NiNbS4 (P-6m2) / LDA / calculated bandgap energy: 0.00 eV
MnP-type nickel monosilicide, +1% (001) biaxial strain / r2SCAN / calculated bandgap energy: 0.00 eV [measured: unstrained NiSi (Pnma): band gap 0 eV (a metal, no gap)]
ordered W0.75Mo0.25S1.5Se0.5 (P3m1), uniaxial [11-20] strain of +1.5% / rSCAN / calculated bandgap energy: 0.64 eV
VTa3P4 (Pmm2) / LDA / calculated bandgap energy: 0.00 eV
ordered Cd0.75Hg0.25S0.5Se0.5 (P3m1) / RPBE / calculated bandgap energy: 0.35 eV
FeCo2NiSi8 (P4/mmm), under 4 GPa pressure / PBEsol / calculated bandgap energy: 0.00 eV
BaAlSiH (P3m1) / LDA (VWN) / calculated bandgap energy: 0.63 eV
ScBSb2 (Pmma), constrained to the AlBSb2 lattice / rev-vdW-DF2 / calculated bandgap energy: 0.00 eV
yttrium nitride (Fm-3m), constrained to the InN lattice / r2SCAN / calculated bandgap energy: 0.30 eV [measured: unstrained YN (Fm-3m): band gap 1.5 eV]
ScInAlN3 (Cm), -3.6% (001) biaxial strain / PBE0 / calculated bandgap energy: 3.87 eV
Sb3GaSe4Te2, 2D slab, in-plane strain: -0.5%, biaxial / HSE06@PBE (remark: doubtful: the k-points may have missed a band edge, or a crossing of bands) / calculated bandgap energy: 0.88 eV
HfSnSi2O8 (I-4m2), -2.4% biaxial strain in the (001) plane / HSE06@PBE / calculated bandgap energy: 4.73 eV
tantalum(V) nitride (Imm2), +1.5% (001) biaxial strain / HSE06@PBE / calculated bandgap energy: 2.60 eV
ordered Sn0.5Si0.5O2 (Cmmm) / rSCAN / calculated bandgap energy: 3.12 eV
Co2ZnO3 (C2/m), ferromagnetic / WC / calculated bandgap energy: 0.00 eV
CaCl2-type calcium bromide (Pnnm) / PBE / calculated bandgap energy: 4.58 eV